First-principles data

NH4I (P4/nmm) | r2SCAN+rVV10 (remark: without LO-TO splitting) | ω_max(Γ) 3255 cm^-1
HgCdS2 (I-42d) | r2SCAN+rVV10 (remark: without LO-TO splitting) | ω_max(Γ) 289 cm^-1
1H-AlCaSi | r2SCAN (remark: without LO-TO splitting) | ω_max(Γ) 457 cm^-1
Al₈Cu₄Y (I4/mmm, tetragonal) | r2SCAN (remark: without LO-TO splitting) | ω_max(Γ) 388 cm^-1
Ag₂F₅Rh (Cmcm, orthorhombic) | r2SCAN (remark: without LO-TO splitting) | ω_max(Γ) 572 cm^-1
As₄HgMgSn₂ (I-4, tetragonal) | r2SCAN+rVV10 (remark: without LO-TO splitting) | ω_max(Γ) 293 cm^-1
Mo₂N₆Sr₃ (Imm2, orthorhombic) | r2SCAN (remark: without LO-TO splitting) | ω_max(Γ) 908 cm^-1
calcium amidoborane (C2, monoclinic) | r2SCAN+rVV10 (remark: without LO-TO splitting) | ω_max(Γ) 3527 cm^-1
As₂GeO₈Sr (C2/m, monoclinic) | r2SCAN (remark: has imaginary modes; without LO-TO splitting) | ω_max(Γ) 939 cm^-1
Ca₂FeMgO₁₂Si₄ (C2, monoclinic) | r2SCAN+U (remark: has imaginary modes; without LO-TO splitting) | ω_max(Γ) 1064 cm^-1
BaGeWO6 (P-31c) | r2SCAN (remark: has imaginary modes; without LO-TO splitting) | ω_max(Γ) 807 cm^-1
BaZrO3 (Imma) | r2SCAN (remark: without LO-TO splitting) | ω_max(Γ) 799 cm^-1; vs observed: BaZrO3 (cubic perovskite, Pm-3m): highest zone-centre phonon = 516 cm⁻¹ (single crystal, infrared reflectivity with Kramers-Kronig analysis)